GGA-PBE predicts that Hg2La (P6/mmm) ((0001) biaxial strain, ε = -3%) has a mean atomic volume of 26.5 A^3/atom. Experimentally, unstrained Hg2La (P6/mmm) has a volume of 25.83 Å³/atom (diffraction).

LDA gives LiZnSn2 (P-3m1) (remark: doubtful: it includes the strain energy of another functional's geometry) a heat of formation of -0.08 eV/atom.

GGA-PBEsol gives B2CoNi (Amm2) ((001) biaxial strain, ε = +3%) a longest B–neighbour distance in the first coordination sphere of 2.189 Å.

LDA gives Sc4CN3 (Pm-3m) a heat of formation of -1.84 eV/atom.